Simulation summary

compound & space group & method & cell volume per atom [Å^3/atom] & experiment \\
\hline
F$_6$GaTl$_3$ & Fm$\bar{3}$m, #225 & r2SCAN & 18.1 & - \\
Bi2O2(CN2) & Cmce & r2SCAN+rVV10 & 13.7 & - \\
GaNi & P6/mmm, #191 & r2SCAN+rVV10 & 13.7 & GaNi (Pm-3m): volume 12.02 Å³/atom (diffraction) \\
CoHoIn$_5$ & P4/mmm, #123 & r2SCAN & 21.8 & volume 21.89 Å³/atom (diffraction) \\